Compound, Symmetry, Method, Remark, Result, experiment
cubic CaCu3Ge4O12, Im-3, B3LYP, -, Poisson's ratio (Hill average) 0.247; longitudinal speed of sound in a polycrystal 8.011 km/s; transverse speed of sound in a polycrystal 4.644 km/s; elastic Debye temperature 720.6 K, -
cubic BaAu4Bi, F-43m, HISS, -, Poisson's ratio (Hill average) 0.369, -
RhPdCuIn, F-43m, DFT-HSE06, -, Poisson's ratio (Hill average) 0.330, -
nickel orthosilicate spinel, -, DFT-r2SCAN, -, Poisson's ratio (Hill average) 0.296; longitudinal speed of sound in a polycrystal 8.328 km/s; transverse speed of sound in a polycrystal 4.481 km/s; elastic Debye temperature 708.5 K, "longitudinal speed of sound = 8.486 km/s (spinel, single crystal, 298 K, Hill average of single-crystal constants, Brillouin scattering), transverse speed of sound = 4.5 km/s (spinel, polycrystal, sample density 5.12 g/cm3), Debye temperature = 708 K (single crystal, from elastic constants, mean sound speed from measured single-crystal elastic constants); Ni2SiO4 (olivine, Pnma): Poisson's ratio = 0.29 (single crystal, 298 K, Hill average of single-crystal constants, Brillouin scattering)"
cubic Ca3PBr3, Pm-3m, DFT-PBEsol, -, Poisson's ratio (Hill average) 0.235; longitudinal speed of sound in a polycrystal 4.735 km/s; transverse speed of sound in a polycrystal 2.786 km/s; elastic Debye temperature 303.0 K, -
cubic Nb3Te, Pm-3n, DFT-PBEsol, -, Poisson's ratio (Hill average) 0.277; longitudinal speed of sound in a polycrystal 5.725 km/s; transverse speed of sound in a polycrystal 3.178 km/s; elastic Debye temperature 403.6 K, -
Ni8CuAu, C2/m, DFT-r2SCAN, -, Poisson's ratio (Hill average) 0.321; longitudinal speed of sound in a polycrystal 5.359 km/s; transverse speed of sound in a polycrystal 2.750 km/s; elastic Debye temperature 407.9 K, -
monoclinic CrPdPt3, Cm, DFT-PBEsol, -, Poisson's ratio (Hill average) 0.278; longitudinal speed of sound in a polycrystal 4.397 km/s; transverse speed of sound in a polycrystal 2.437 km/s; elastic Debye temperature 333.1 K, -
cubic Be3HgTe4, P-43m, DFT-HSE06, -, Poisson's ratio (Hill average) 0.265; longitudinal speed of sound in a polycrystal 3.987 km/s; transverse speed of sound in a polycrystal 2.255 km/s; elastic Debye temperature 254.2 K, -
cubic IrRhZnIn, P-43m, MACE-MPA-0 (machine-learned potential), -, Poisson's ratio (Hill average) 0.332; longitudinal speed of sound in a polycrystal 4.413 km/s; transverse speed of sound in a polycrystal 2.213 km/s; elastic Debye temperature 296.5 K, -
cubic ZrNiCu4, F-43m, DFT-HSE06, -, Poisson's ratio (Hill average) 0.354, -
La3CBi, Pm-3m, DFT-PBEsol, -, Poisson's ratio (Hill average) 0.249; longitudinal speed of sound in a polycrystal 3.923 km/s; transverse speed of sound in a polycrystal 2.267 km/s; elastic Debye temperature 248.7 K, -
cubic CaIrP, P213, DFT-PBEsol, -, Poisson's ratio (Hill average) 0.392; longitudinal speed of sound in a polycrystal 4.407 km/s; transverse speed of sound in a polycrystal 1.858 km/s; elastic Debye temperature 232.9 K, -
cubic NbW2Mo, Fm-3m, DFT (LDA), -, Poisson's ratio (Hill average) 0.315, -
rhombohedral Zn3Al4Ga, R-3m, HISS, doubtful, Poisson's ratio (Hill average) 0.247; longitudinal speed of sound in a polycrystal 5.493 km/s; transverse speed of sound in a polycrystal 3.185 km/s; elastic Debye temperature 419.0 K, -
cubic Y6In2N, Fm-3m, DFT-PBEsol, -, Poisson's ratio (Hill average) 0.225; longitudinal speed of sound in a polycrystal 4.626 km/s; transverse speed of sound in a polycrystal 2.757 km/s; elastic Debye temperature 312.9 K, -
cubic HfZr3N, Pm-3m, DFT-PBEsol, -, Poisson's ratio (Hill average) 0.270; longitudinal speed of sound in a polycrystal 5.474 km/s; transverse speed of sound in a polycrystal 3.072 km/s; elastic Debye temperature 386.6 K, -
cubic LaPdSi, P213, DFT-HSE06, -, Poisson's ratio (Hill average) 0.364, -
cubic Rb2LiHgF6, Fm-3m, DFT (LDA), -, Poisson's ratio (Hill average) 0.303; longitudinal speed of sound in a polycrystal 4.140 km/s; transverse speed of sound in a polycrystal 2.200 km/s; elastic Debye temperature 302.9 K, -
cubic TiNi5, F-43m, SevenNet-l3i5 (machine-learned potential), -, Poisson's ratio (Hill average) 0.352; longitudinal speed of sound in a polycrystal 6.390 km/s; transverse speed of sound in a polycrystal 3.057 km/s; elastic Debye temperature 450.3 K, -
cubic Sr3InO, Pm-3m, DFT-PBEsol, -, Poisson's ratio (Hill average) 0.291; longitudinal speed of sound in a polycrystal 3.830 km/s; transverse speed of sound in a polycrystal 2.078 km/s; elastic Debye temperature 229.2 K, -
cubic CoIn4, Pm-3m, DFT-HSE06, -, Poisson's ratio (Hill average) 0.352, -
cubic Hf3AuN, Pm-3m, DFT-PBEsol, -, Poisson's ratio (Hill average) 0.289; longitudinal speed of sound in a polycrystal 4.564 km/s; transverse speed of sound in a polycrystal 2.486 km/s; elastic Debye temperature 323.8 K, -
cubic Ba2LaFeO6, Fm-3m, DFT-PBEsol, not the ground state, Poisson's ratio (Hill average) 0.327; longitudinal speed of sound in a polycrystal 5.680 km/s; transverse speed of sound in a polycrystal 2.881 km/s; elastic Debye temperature 394.7 K, -